Experiment gives LaMg (Pm-3m) a volume of 31.29 Å³/atom (diffraction). r²SCAN+rVV10 gives CsCl-type LaMg a volume of 31.1 Å³ per atom. r²SCAN+rVV10 predicts that Ba3AsBr3 [Pmmm] has a volume of 41.0 Å³ per atom. In the lab, NaPF6 (Fm-3m) shows a volume of 13.79 Å³/atom (diffraction). r²SCAN+rVV10 gives NaPF6 (sodium hexafluorophosphate) [P1, #1] a volume of 14.8 Å³ per atom. optB86b-vdW predicts that PbHgBr3 (lead mercury bromide) [C2/m, #12] has a volume of 34.3 Å³ per atom.